compound, symmetry, case, theory, result, measured
Cs3Mg2Cl7, I4/mmm, -, HSE, volume 29.7 Å³/atom, volume = 27.95 Å³/atom (diffraction)
ScNi2B2, I4/mmm, -, r²SCAN, bulk modulus 217 GPa, -
Ti2RhIrSn2, P2_1/m, without spin polarization, r2SCAN+rVV10, volume 17.5 Å³/atom, -
chromium tantalate, I4_1md, -, r2SCAN+U, net magnetic moment 0.00 μB/atom, -
Zn2Si2AsP3, Pc, -, r2SCANh, computed band gap 2.14 eV, -
lithium hexachloroniobate, R-3, -, r2SCAN+rVV10, density 2.83 g/cm³; energy above competing phases 21 meV/atom; cohesive energy 3.73 eV/atom, -
Sr2Mg3H10, C2/m, -, r²SCAN, net magnetic moment 0.00 μB/atom, -
sodium zinc phosphate, P2_1/c, -, GGA-PBEsol, volume 13.8 Å³/atom, volume = 12.75 Å³/atom (diffraction)
BaY2CoO5, Immm, -, r2SCAN+U, formation energy -3.14 eV/atom, -
zirconium nitride iodide, P-3m1, -, HSE, computed band gap 1.51 eV, -
TlSbSe2, P2_1/c, -, r²SCAN, volume 29.8 Å³/atom, TlSbSe2 (Cmmm): volume = 28.21 Å³/atom (diffraction)
tantalum metal, Fd-3m, -, GGA-PBE, formation energy 0.11 eV/atom, -
alpha-aluminium fluoride, -, -, r²SCAN, density 3.22 g/cm³; energy above competing phases -3820 meV/atom, density = 3.1 g/cm³ (trigonal)
Na2S, Pmm2, -, r²SCAN, formation energy -1.21 eV/atom, Na2S (Fm-3m): formation enthalpy = -89.8 kcal/mol (291 K)
silver aluminium sulfide, Pmn2_1, -, HSE, computed band gap 1.43 eV, "AgAlS2 (I-42d): band gap = 3.13 eV (single crystal, room-temperature gap)"
KLaBiFeO6, P2_1, -, r2SCAN+U, volume 13.3 Å³/atom, -
CsCuI2, C2/c, -, HSE, computed band gap 3.70 eV, -
2H-tungsten diselenide, P6_3/mmc, -, r2SCAN+D4, formation energy -0.62 eV/atom, formation enthalpy = -185.3 kJ/mol (298 K)
In2CrF4, C2/m, -, r2SCAN+U, volume 19.7 Å³/atom, -
demicheleite-(Br) (bismuth sulfide bromide), -, -, HSE06 with spin-orbit coupling, computed band gap 2.05 eV, band gap = 1.88 eV (SbSI type)
Zr3Fe, C2/m, -, r²SCAN, formation energy 0.00 eV/atom, -
SnIF, P4/nmm, -, r2SCAN+rVV10, computed least direct gap 1.73 eV, -
low kalsilite (KAlSiO4), -, start: r²SCAN, G₀W₀@r2SCAN, least direct gap by G0W0 from r2SCAN 8.06 eV; excess of the least direct gap over the band gap by G0W0 from r2SCAN 0.10 eV, -
Li2Ti2NbF15, I4/m, -, r2SCAN+rVV10, formation energy -3.49 eV/atom, -